Calculated properties

Q: What does r2SCAN give for Li2PS3 in P-31m?
A: The theoretical band gap is 3.0 eV.
As measured, Li2PS3 (trigonal P321) has a band gap of 3.74 eV (powder, diffuse reflectance spectroscopy).

Task: estimate the r²SCAN+rVV10 result for Li2SnTe4Tl2 in Fmm2.
Answer: ρ 6.44 g/cm3, formation energy ΔEcp relative to the most competing phases 19 meV atom⁻¹ and cohesive energy 2.97 eV/atom

Q: What does DD-r²SCANH give for LiCaP7 in P213?
A: The theoretical band gap is 3.8 eV.

Task: estimate the r2SCAN result for NbSiTi in Pnma.
Answer: V/N 16 A^3/atom

Q: What does HSEsol give for BaSe in Pm-3m?
A: The V/N is 30 A^3/atom.
Measurements on BaSe (Fm-3m) find a volume of 35.94 Å³/atom (diffraction).

Q: What does PBE give for Ho5Tl4 in P63/mcm?
A: The V/N is 28 A^3/atom.

Q: What does r²SCAN+rVV10 give for BKSe3 in Cc?
A: The magnetic moment is 0.0 μB/atom.

Q: What does r²SCAN+rVV10 give for CdSi4P4Cl2 in P312?
A: The enthalpy of formation is -0.5 eV/atom.

Task: estimate the r2SCAN result for LaSbOSe2 in P21/m.
Answer: magnetic moment 0.0 μB/atom

Task: estimate the r2SCAN result for CoK2O2 in Pnma.
Answer: theoretical Eg (direct) 1.71 eV

Task: estimate the r2SCAN result for Ag2Ba2CoO2Se2 in I4/mmm.
Answer: V/N 20 A^3/atom
As measured, it has a volume of 19.85 Å³/atom (298 K, diffraction).

Q: What does r2SCAN give for AlF4Na in P2/c?
A: The ρ is 3.02 g/cm3, the formation energy ΔEcp relative to the most competing phases is 30 meV atom⁻¹ and the cohesive energy is 4.95 eV/atom.